When CsK2AsO4 in I-42m is calculated with LDA (remark: without LO-TO splitting), the highest zone-center phonon is 756 cm⁻¹.
When B5N2P2As in I-4m2 (at 7.5 GPa) is calculated with r²SCAN+rVV10, the volume is 9.3 Å³ per atom.
We ran PBEsol on triclinic BrI₅KNa₂Y in P1 and found that its static dielectric constant is 6.3.
When TiPtPd2 in Cmcm is calculated with SOGGA11, the volume is 15.1 Å³ per atom.
We ran PBEsol on BaCaBO3F in P-6 and found that its hole mass (harmonic mean over directions) is 1.676 m_e, its shear modulus (Hill average) is 31.34 GPa, its Young's modulus (Hill average) is 82.87 GPa, its elastic constant C11 is 109.0 GPa and its elastic constant C12 is 60.08 GPa.
When Cs2PuCl6 in P-3m1 (+2.4% biaxial strain in the (11-20) plane, other dimensions held) is calculated with PBE0, the magnetic moment is 0.44 μB per atom.
When cubic AlPtV in F4̄3m is calculated with PBEsol, the highest zone-centre vibration of the computed cell is 351.6 cm⁻¹.
We ran r2SCAN on triclinic Au₂InSScSe₃ in P1 and found that its formation energy is -0.76 eV per atom.
When hexagonal CaTe in P6₃/mmc (at 1.5 GPa) is calculated with PBEsol, the lowest optical phonon at the zone centre (negative if imaginary) is 89.54 cm⁻¹, the mean electronic relative permittivity is 6.954, the long-wavelength refractive index (mean over directions) is 2.637 and the birefringence (extraordinary less ordinary index) is -0.003.
When orthorhombic Cu₂S₂SnTe₂Zn in Fmm2 is calculated with r2SCAN, the density is 5.451 g/cm³, the mean distance to the nearest neighbour is 2.417 Å, the lattice constant a is 8.078 Å, the lattice constant b is 8.231 Å, the lattice constant c is 11.56 Å and the mean distance from Te to its 4 nearest neighbours is 2.630 Å.
When orthorhombic O₂Ti in Pmn2₁ (on the lattice of HfO2) is calculated with PBEsol, the mean electronic relative permittivity is 8.136 and the long-wavelength refractive index (mean over directions) is 2.852. Measurements on unstrained O2Ti (anatase, I41/amd) find a refractive index of 2.56 (single crystal, at 589 nm, natural mineral). Measurements on unstrained O2Ti (rutile, P42/mnm) find an electronic permittivity of 7 (single crystal, direction not clearly stated).
When rhombohedral Ca₂CdMgO₄ in R3m is calculated with r2SCAN, the theoretical smallest direct gap is 2.006 eV.
We ran HISS on monoclinic Ag₂CdSeSiTe₃ in Cm (-2.4% biaxial strain in the (100) plane) and found that its lowest optical phonon at the zone centre (negative if imaginary) is 31.75 cm⁻¹.
We ran PBEsol on tetragonal BiBrCa₃Cl₂ in P4/mmm and found that its lowest optical phonon at the zone centre (negative if imaginary) is -40.52 cm⁻¹, its mean electronic relative permittivity is 5.171, its long-wavelength refractive index (mean over directions) is 2.274 and its birefringence (extraordinary less ordinary index) is -0.070.
When Ta2CSn in R-3m is calculated with r2SCAN, the density is 12.93 g/cm³, the mean distance to the nearest neighbour is 2.395 Å, the lattice constant a is 3.194 Å, the lattice constant c is 21.48 Å and the mean distance from the Ta site to its 3 nearest neighbours is 2.180 Å.
When orthorhombic Al₅N₂Sb₃ in Imm2 is calculated with LDA (remark: doubtful: it includes the strain energy of another functional's geometry), the formation energy is -0.42 eV per atom.
When tetragonal BaGa₂In₂ in I4/mmm (at 2 GPa) is calculated with r2SCAN, the density of states within about 0.2 eV of the Fermi level is 0.201 states/eV per atom.
We ran HSE06 on BaMgAu2Zn in F222 and found that its volume is 24.4 Å³ per atom.
We ran r2SCAN on Zr2InN in P63/mmc (-1.5% biaxial strain in the (0001) plane) and found that its lattice constant a is 3.242 Å, its lattice constant c is 15.08 Å, its density is 7.530 g/cm³, its mean distance to the nearest neighbour is 2.477 Å, its shortest distance from N to its first shell of neighbours is 2.262 Å and its longest distance from N to its first shell of neighbours is 2.262 Å. When unstrained Zr2InN (MAX phase, P63/mmc) is measured, a = 3.27, c = 14.83 Å. When unstrained Zr2InN (hexagonal, P63/mmc) is measured, the density is 7.53 g/cm³ (X-ray density).
When tetragonal AgClCs₂ in P4/mmm is calculated with SevenNet-l3i5 (machine-learned potential), the bulk modulus is 10 GPa.
When monoclinic CN₂Ti₃ in Cm is calculated with PBEsol (remark: without LO-TO splitting), the highest zone-center phonon is 614 cm⁻¹.
We ran LC-ωPBE+SOC on InAlAsSb in P2221 and found that its theoretical smallest direct gap is 4.912 eV.
We ran HSE06 on rhombohedral GaNiSrZn in R3m (remark: without LO-TO splitting) and found that its highest zone-center phonon is 227 cm⁻¹.
We ran PET-MAD-S 1.6 (machine-learned potential) on orthorhombic Ra₃S₄Sr in Cmmm (remark: without LO-TO splitting) and found that its highest zone-center phonon is 250 cm⁻¹.
When rhombohedral La₂NiO₆V in R3̄ is calculated with HSE06 (remark: not the ground state; doubtful), the theoretical band gap is 2.76 eV.
We ran PET-OMAD-S (machine-learned potential) on beta-NOTa (remark: without LO-TO splitting) and found that its highest zone-center phonon is 809 cm⁻¹. Experiment gives it a highest zone-centre phonon of 835 cm⁻¹ (powder, Raman at ambient conditions).
When B2 RuZr is calculated with r2SCAN, the volume is 17.3 Å³ per atom. When it is measured, the volume is 17.16 Å³/atom (diffraction).
We ran r2SCAN on orthorhombic P₂Ta in Immm and found that its lattice constant a is 3.366 Å, its lattice constant b is 4.750 Å, its lattice constant c is 12.12 Å, its density is 8.328 g/cm³ and its mean distance to the nearest neighbour is 2.445 Å. Experimentally, P2Ta (NbAs2 type, C2/m) has a density of 8.41 g/cm³.
We ran r²SCAN+D3(BJ) on YHBrI in R3m and found that its formation energy is -1.75 eV per atom.
We ran PET-OMat-S (machine-learned potential) on MgIr2Sn2 in P-3m1 (+1.5% biaxial strain in the (11-20) plane) (remark: without LO-TO splitting) and found that its highest zone-center phonon is 286 cm⁻¹.
We ran HSE06 on Ta8Co2SiGe in P422 and found that its transverse speed of sound in a polycrystal is 2.686 km/s and its elastic Debye temperature is 356.0 K.
When monoclinic Hf₂NbS₄Se₄Ta in C2/m is calculated with rVV10, the bulk modulus is 41 GPa.